Calculated properties

| crystal | space group | case | observed | theory | remark | result |
|---|---|---|---|---|---|---|
| CsVO2 | P4/mmm | - | - | PBEsol | not the ground state | computed band gap 0.00 eV |
| CaFe2GeO6 | C2 | - | - | PBE+U | - | largest spin moment on one atom 4.310 μB |
| LiCl | P6_3/mmc | - | LiCl (Fm-3m): volume = 17.00 Å³/atom (diffraction) | PBE | - | volume 18.0 Å³/atom |
| wurtzite ZnS | P63mc | started as wurtzite | band gap = 3.91 eV (2H, 2 K, gap at Gamma) | LDA | - | computed band gap 2.00 eV |
| IrCo3 | Pm-3m | - | - | r2SCAN | - | net moment 1.74 μB/atom |
| Sb2SSeTe | R3m | - | - | GW (G0W0@PBE) | - | computed band gap 0.64 eV |
| Sb2Se2Te | - | sheet, +1.5% biaxial strain in its plane | - | PBE | - | energy relative to the unstrained cell 3.322 meV/atom; mean in-plane stress, positive in tension 1.195 N/m |
| Li4NbO4 | I4/m | +1% equibiaxial strain in (001) | - | PET-OMat-S (machine-learned potential) | - | energy relative to the unstrained cell 0.736 meV/atom; mean in-plane stress, positive in tension 0.951 GPa |
| Ti2RuFeO6 | R3 | - | - | PBEsol | - | volume 9.6 Å³/atom |
| PbTiO3 | Pm-3m | at 20 gigapascals | PbTiO3 (P4mm) at ambient pressure: Young's modulus = 81 GPa (298 K); PbTiO3 (cubic paraelectric, Pm-3m) at ambient pressure: C11 = 234 GPa (783 K), C44 = 62 GPa (783 K) | r2SCAN | - | shear modulus (Hill average) 132.0 GPa; Young's modulus (Hill average) 341.7 GPa; elastic constant C11 469.2 GPa; elastic constant C12 180.8 GPa; elastic constant C44 124.4 GPa |
| antifluorite Be2C | - | - | - | MACE-MPA-0 (machine-learned potential) | - | lowest optical phonon at the zone centre (negative if imaginary) 567.9 cm⁻¹ |
| Ca2LaNbO6 | Pmm2 | - | - | MACE-MPA-0 (machine-learned potential) | - | energy of formation -3.02 eV/atom |
| Hf2ZrTiO8 | P-42m | -1.5% biaxial strain in the (001) plane, other dimensions held | - | LDA | - | mean electron mass 1.91 m_e |
| hcp Al | P6_3/mmc | -1.6% equibiaxial strain in (0001) | - | PBE | - | lowest optical phonon at the zone centre (negative if imaginary) 139.2 cm⁻¹ |
| Li2TaNbO6 | C2 | - | - | LDA | without LO-TO splitting | top optical phonon 775 cm-1 |
| RuCoSi2 | P4/mmm | +1.5% equibiaxial strain in (001) | - | SevenNet-l3i5 (machine-learned potential) | - | volume 12.1 Å³/atom |
| Co2AgTi | P-6m2 | - | - | SevenNet-0 (machine-learned potential) | - | lowest optical phonon at the zone centre (negative if imaginary) 68.83 cm⁻¹ |
| Zn2As3I | C2/c | uniaxially strained by +0.75% along [010] | - | PBE+D3 | - | volume 23.8 Å³/atom |
| InGaAlN3 | Cc | under uniaxial strain of +1.6% in the [010] direction, other dimensions fixed | - | PBE0 | - | computed band gap 3.30 eV |
| PdAg4Cd2Zn | R-3m | - | - | BLYP | - | volume 19.2 Å³/atom |
| SnSi5 | P2/m | - | - | PBE | - | lattice constant a 5.651 Å; lattice constant b 3.994 Å; lattice constant c 12.01 Å; density 3.176 g/cm³; mean distance to the nearest neighbour 2.407 Å; β of the conventional cell 90.20 ° |
| GaAlP2 | P-4m2 | -0.8% equibiaxial strain in (100) | - | RPBE+D3 | doubtful | mean electron mass 0.30 m_e |
| TaW3Mo3 | Cm | -0.5% equibiaxial strain in (001) | - | SevenNet-0 (machine-learned potential) | - | volume 16.3 Å³/atom |
| WMoO6 | C2/m | - | - | SCAN | - | energy relative to the Cmm2 (form 1) structure 63.64 meV/atom |